Ruddlesden-Popper Ba₃S₇Zr₂ [P4₂/mnm]; HSEsol; calculated minimum direct band gap: 1.61 eV [experimental value: band gap 1.28 eV (single crystal, 295 K, photoluminescence peak)]
monoclinic GeP; r2SCANh; calculated minimum direct band gap: 1.88 eV [experimental value: band gap 0.9 eV]
AsBrHg₃S₄ [P6₃mc], single point on the r2SCAN geometry; PBE0; calculated minimum direct band gap: 3.27 eV
sulvanite-type Cu₃NbSe₄, single point on the r2SCAN geometry; r2SCANh; calculated minimum direct band gap: 2.62 eV [experimental value: smallest direct gap 2.45 eV (powder, optical absorption)]